We ran r²SCAN on CeP7 (P21/c) and found that its P–P nearest-neighbor distance is 2.16 angstrom and its minimum cerium–phosphorus bond distance d_min is 3.05 angstrom.
We ran r²SCAN on Sc2Hf2BiSb (I4mm) and found that its DOS at E_F with SOC is 0.93 per eV per atom.
We ran r²SCAN on Mg5MnSe6 (C2/m) and found that its E_f is -1.36 eV per atom.
We ran r2SCAN+rVV10 on EuHgBr2 (R-3m) and found that its in-plane electron effective mass m*_ab is 0.60 m₀ and its electron effective mass along c is 50 m₀.
When ScZrIrZn (F-43m) is calculated with r²SCAN, the 400–700 nm absorption cross section per volume of a sphere in water in the small-particle limit is 16 μm²/μm³ and the 700–1350 nm absorption cross section per volume of a sphere in water in the small-particle limit is 5.4 μm²/μm³.
We ran r2SCAN shifted to the HSE06 gap on Na4PbCl6 (Cmcm) and found that its threshold energy for direct absorption of 1 per micrometer is 5.38 eV, its calculated absorption onset relative to the band gap is 0.15 eV, its threshold energy for direct absorption of 10 per micrometer is 5.42 eV, its direct contribution to the absorption coefficient at 589 nm is 0.00 per μm and its photovoltaic efficiency limit of a 0.5 μm film from direct optical transitions is 0.0 %.
We ran r2SCAN+rVV10 on Ba4AuZn (P4/mmm) and found that its Drude plasma frequency is 2.83 eV, its RMS Fermi velocity is 3.74 ×10⁵ m/s, its ρ_0λ product is 24.5 ×10⁻¹⁶ Ω m², its ω_p,min is 1.91 eV, its ħω_p (max) is 3.20 eV and its figure of merit ρλ along the optimal transport axis is 19.6 ×10⁻¹⁶ Ω m².
When PtSnO4 (Cmmm) is calculated with r²SCAN, the elastic modulus c11 is 524 GPa, the elastic modulus c12 is 31.4 GPa, the elastic modulus c13 is 141 GPa, the elastic modulus c22 is 406 GPa, the elastic modulus c23 is 154 GPa and the elastic modulus c33 is 494 GPa.
When Ag2VO(P2O7) (P21/c) is calculated with r2SCAN+U, the magnetization M is 0.04 μB/atom.
We ran r²SCAN on ScFeRh14 (P4/mmm) and found that its electric field gradient (EFG) V_zz at scandium nuclei is -0.20 ×10²¹ V/m², its η_Q(Sc) is 0.00, its absolute value of the nuclear quadrupole coupling constant of scandium is 1.08 MHz, its highest-frequency Sc NQR line is 0.231 MHz, its electric field gradient (EFG) V_zz at iron nuclei is -0.46 ×10²¹ V/m² and its η_Q(Fe) is 0.00.
In the lab, WMoS4 (alloy, P63/mmc) shows a smallest direct gap of 1.92 eV (80 K, reflectance) and a band gap of 1.4 eV (photoluminescence at ambient conditions). When WMoS4 (P-3m1) is calculated with HSE, the calculated minimum direct energy gap is 1.88 eV, the calculated E_g (with SOC) is 1.31 eV and the calculated minimum vertical band gap in the presence of SOC is 1.66 eV.
When Sc2Co3Si (R-3m) is calculated with r²SCAN, the reflectance at a wavelength of 450 nm is 50 %, the reflectance at a wavelength of 550 nm is 54 %, the reflectance at a wavelength of 633 nm is 60 % and the reflectance at a wavelength of 650 nm is 61 %.